DFT results

Compound, Space group, Case, Theory, Remark, Result, measured
L10 FeNi, P4/mmm, -, PET-OMat-S (machine-learned potential), -, lowest zone-center optical phonon frequency (negative if imaginary) 203.3 cm^-1, -
Nb1 S2 Se2 W1, -, "2D slab, +0.75% biaxial strain in its plane", RPBE, doubtful, work function 5.7 eV, -
Mo1 O9 W2, Cmmm, -, rSCAN, -, calculated band gap E_g 0.5 eV, -
HfZrO4 (HZO), I-4m2, -, GGA-PBE, -, Hill shear modulus 44.94 GPa; Hill Young's modulus E_H 124.4 GPa; single-crystal elastic constant C11 331.3 GPa; single-crystal elastic constant C12 101.8 GPa; single-crystal elastic constant C13 136.3 GPa, -
S1 Se1 Zn2, P3m1, -, GGA-PBEsol, -, "density 4.824 g/cm³; mean NN distance 2.361 Å; lattice parameter along the a axis 3.882 Å; c-axis length 12.76 Å; ⟨d_NN⟩ (Zn site, 4-fold coordination) 2.383 Å", -
Na2Si2O5 (sodium disilicate), P4/mmm, +1% biaxial strain in the (100) plane, DFT-LDA, -, average volume per atom 9 Å³/atom, unstrained Na2Si2O5 (P21/c): volume 13.09 Å³/atom (diffraction)
Ba2 O9 Sr1 Ti3, P4/mmm, -, r²SCAN, -, calculated band gap E_g 2.2 eV, -
Ni2Ge (dinickel germanide), P63/mmc, at 5 GPa, r²SCAN, -, average DOS within approximately ±0.2 eV of the Fermi level 0.569 states/eV per atom, -
cubic barium zirconate, -, -1.2% uniaxial strain along [111], GGA-PBEsol, without LO-TO splitting, highest Γ-point phonon frequency 510 cm^-1, "unstrained BaZrO3 (cubic perovskite, Pm-3m): highest zone-centre phonon 520 cm⁻¹ (ceramic, IR spectroscopy)"
BeSO4, I-4, -3% uniaxial strain along [110], r²SCAN, -, average volume per atom 11 Å³/atom, unstrained BeSO4 (I-4): volume 11.59 Å³/atom (diffraction)
N6 Nb2 Ti3 V1, Amm2, -1.5% biaxial strain in the (001) plane, GGA-PBEsol, -, average DOS within approximately ±0.4 eV of the Fermi level 0.450 states/eV per atom, -
TiReS2Te2, P-6m2, at 1 GPa, rev-vdW-DF2, -, average volume per atom 21 Å³/atom, -